DFT results

Crystal; Space group; Case; Theory; Remark; Result; lab value
GST124 (GeSb2Te4); #160; -; r²SCAN+rVV10; doubtful: it includes the strain energy of another functional's geometry; enthalpy of formation -0.1 eV per atom; GeSb2Te4 (layered tetradymite-like, R-3m): formation enthalpy = -79.14 kJ/mol (298 K, silver-saturated, extrapolated from 455-505 K, EMF of galvanic cells)
Al2PSb; R3m; neutral P vacancy, 28-atom cell, from the pure elements; vdW-DF-cx; doubtful: it includes the strain energy of another functional's geometry; E_form 3.3 eV; -
scandium copper indium oxide (ScCu2InO4); #164; (11-20)-oriented surface, 8.1 Å film; MACE-MPA-0 (machine-learned potential); -; specific surface energy 0.9 J m⁻²; -
intermetallic TiRuIrAl; #99; neutral Ti on the Al site (Ti(Al)), 32-atom cell; PBE; doubtful: the moment doesn't fit the electron count, so bands are partly filled on this k-mesh; "total magnetization of the cell 0.572 Bohr magnetons; largest on-site spin moment 0.055 Bohr magnetons"; -
Ba2SbVO6; #123; neutral H interstitial (H(i)), 30-atom cell; PBE; -; maximum host-atom displacement 0.386 Å; -
CoAs2; P21/c; (010) surface, 8.7 Å film; PBEsol; -; "mean distance to the closest neighbouring atom 2.267 Å; slab thickness d between the centres of the outermost atoms 7.524 Å; closest atom–atom distance 2.207 Å"; -
β-iron tetraphosphide; -; (001)-oriented surface, 19.2 Å film; PBEsol; doubtful; "mean distance to the closest neighbouring atom 2.185 Å; slab thickness d between the centres of the outermost atoms 17.43 Å; closest atom–atom distance 2.103 Å"; -
stishovite (silica); -; (101)-oriented surface, 6.8 Å film; PBEsol; -; specific surface energy 2.1 J m⁻²; SiO2 (phase not stated): mean surface energy = 0.287 J/m²
ordered Ge0.75Sn0.125Si0.125; #6; -; r²SCANh; -; calculated energy band gap 0.2 eV; -
ScSi2NbTe8; #8; -; r2SCAN; doubtful: it includes the strain energy of another functional's geometry; enthalpy of formation -0.4 eV per atom; -
cubic lanthanum dihydride; -; (110)-oriented surface, 4.0 Å film; r2SCAN; -; electronic density of states near the Fermi level (within about 0.2 eV) 0.409 states/eV per atom; -
tantalum niobium tungsten oxide (TaNb2WO8); #35; (010)-oriented surface, 7.0 Å film; PBEsol; -; work function φ 4.9 eV; -
indium gallium aluminum antimonide (InGaAlSb3); #44; neutral Al monovacancy (V(Al)), under +2% of biaxial strain in the (100) plane ({100} on the underlying tetragonal axes), 30-atom cell, from the pure elements; SevenNet-0 (machine-learned potential); -; E_form 1.2 eV; -
magnesium copper zirconium carbide (MgCu2ZrC2); #123; N at the C position (N(C)), 12.5% N; PBE; -; "lattice constant a 4.610 Å; lattice parameter c 3.774 Å; ⟨d⟩ from the doped site to its 2 NNs 1.901 Å; per-atom volume change ΔV/V_0 -0.772 %"; -
Sb4Se5S; Cm; -; PBEsol+D3; -; alloy formation enthalpy from the R-3m parent compounds Sb2S3 and Sb2Se3 7.447 meV/atom; -
ferroelectric SnPS3; -; neutral P on the S site (P(S)) (site 1 of 6), 40-atom cell; HSE06; -; "calculated maximum bandgap in the neighbourhood of the Fermi energy 1.689 eV; calculated energy of the lowest unoccupied state relative to the highest occupied state 0.469 eV; total magnetization of the cell 1 Bohr magnetons; largest on-site spin moment 0.223 Bohr magnetons"; -
gallium aluminum oxide (GaAlO3); #161; neutral Ga monovacancy (V(Ga)), 40-atom cell, from the pure elements; MACE-MPA-0 (machine-learned potential); -; E_form 9.0 eV; -
Hf5CN4; #166; -; TPSS; doubtful; electronic density of states near the Fermi level (within about 0.4 eV) 0.258 states/eV per atom; -
scandium indium nitride (Sc2InN3); #164; (10-10)-oriented surface, 14.0 Å film; MACE-MPA-0 (machine-learned potential); -; specific surface energy 2.3 J m⁻²; -
AgAsO2; #5; (001)-oriented surface, 6.3 Å film; r2SCAN; doubtful: it includes the strain energy of another functional's geometry; specific surface energy 0.4 J m⁻²; -
Sb2Te3; Pnma; neutral Sb interstitial, 40-atom cell, Sb-rich; SevenNet-l3i5 (machine-learned potential); doubtful: it includes the strain energy of another functional's geometry; E_form 1.6 eV; -
L12 Au3Pd; -; -; r2SCAN; -; electronic density of states near the Fermi level (within about 0.4 eV) 0.348 states/eV per atom; -
graphite (C); P63/mmc; sheet, 2 layers; LDA; -; work function φ 4.5 eV; C (graphene, P63/mmc): work function = 4.6 eV (monolayer)
NbTiCN; #160; neutral N monovacancy (V(N)), 28-atom cell, from the pure elements; PBEsol; -; E_form 2.1 eV; -